DFT results

1. monoclinic Cd₄S₂SeTe (C2/m, #12): PBEsol volume 22.1 Å³/atom
2. trigonal PbSi₂Ge₃ (P3m1, #156): LDA theoretical band gap 0.00 eV
3. rhombohedral ordered BaTe₀.₂₅Se₀.₇₅ (R3̄m, #166): r2SCAN lowest optical phonon at the zone centre (negative if imaginary) 46.29 cm⁻¹, mean electronic relative permittivity 4.931, long-wavelength refractive index (mean over directions) 2.220, birefringence (extraordinary less ordinary index) -0.005
4. rhombohedral La₂Al₂Te (R3̄m, #166): HSE06 bulk modulus 61 GPa
5. tetragonal Pb₂Hg₃Te₅ (I4̄m2, #119), keeping the Cd₂Hg₃Te₅ lattice: PBEsol (remark: without LO-TO splitting) highest zone-center phonon 167 cm-1
6. In2SbSe (P4/mmm): TM volume 25.8 Å³/atom
7. rhombohedral Ga₄AlN₂P₃ (R3m, #160): HSE06 density of states within about 0.2 eV of the Fermi level 0.026 states/eV per atom
8. cubic TiAl₃, biaxially strained by +1% in the (001) plane: r2SCAN (remark: without LO-TO splitting) highest zone-center phonon 355 cm-1
9. orthorhombic CsPbBr3 (Pnma): PET-MAD-S 1.6 (machine-learned potential) volume 38.5 Å³/atom [expt.: volume 39.66 Å³/atom (293 K, diffraction)]
10. 1T-HfSe₂ (P3̄m1, #164), uniaxial strain ε = -0.8% along [11̄00]: PET-MAD-S 1.6+D3(BJ) (machine-learned potential) lowest optical phonon at the zone centre (negative if imaginary) 111.6 cm⁻¹
11. monoclinic MgScCuTe₃ (P2₁/m, #11): PBEsol (remark: doubtful: the gap is so narrow that the bands may be inverted) hole mass (harmonic mean over directions) 0.364 m_e
12. monteponite (CdO): HSE06 theoretical band gap 0.89 eV [expt.: optical gap 2.1 eV (mostly optical gaps, may exceed electronic gap)]
13. trigonal Sc₃N₂ (P3̄m1, #164), biaxially strained by +1.5% in the (0001) plane: r2SCAN lowest optical phonon at the zone centre (negative if imaginary) 149.1 cm⁻¹
14. cubic Al₃BN₄ (P4̄3m, #215), under an applied pressure of 3 GPa: PBEsol lowest optical phonon at the zone centre (negative if imaginary) 331.7 cm⁻¹, mean electronic relative permittivity 4.871, long-wavelength refractive index (mean over directions) 2.207, birefringence (extraordinary less ordinary index) 0.000
15. monoclinic Mg₂CdZnSe₄ (Cm, #8), biaxially strained by +0.8% in the (001) plane: r2SCAN volume 26.2 Å³/atom
16. Th4Si3GeSe4 (C2/m): PBEsol formation energy -1.26 eV/atom
17. L12 Ni3Fe (Pm-3m): r2SCAN lattice constant a 3.514 Å, density 8.876 g/cm³, mean distance to the nearest neighbour 2.485 Å [expt.: a = 3.552 Å (Cu3Au (L1_2) type, ordered state)]
18. cubic Cu₃AsS₄ (P4̄3m, #215), biaxially strained by +2% in the (111) plane: optB86b-vdW density of states within about 0.2 eV of the Fermi level 0.367 states/eV per atom
19. tetragonal K₂MnI₅Br (I4mm, #107), keeping the Rb₂MnI₅Br lattice: HSE06 magnetic moment 0.33 μB/atom
20. Ta₂AlC MAX phase: r2SCAN density of states within about 0.2 eV of the Fermi level 0.316 states/eV per atom
21. cubic Sr₃InO (Pm3̄m, #221): HSE06 formation energy -1.32 eV/atom
22. monoclinic CdZn₂SSe₂ (Cm, #8), +3% [100] uniaxial strain, lateral dimensions fixed: DD-r2SCANH theoretical band gap 2.34 eV
23. Mg3ZnO (Pm-3m): HSE06 lowest optical phonon at the zone centre (negative if imaginary) 146.3 cm⁻¹
24. alpha-Sn (Fd3̄m, #227), +4.5% (001) biaxial strain, out-of-plane dimension fixed: PBEsol density of states within about 0.2 eV of the Fermi level 0.125 states/eV per atom, energy relative to the unstrained cell 35.84 meV/atom, mean in-plane stress, positive in tension 3.319 GPa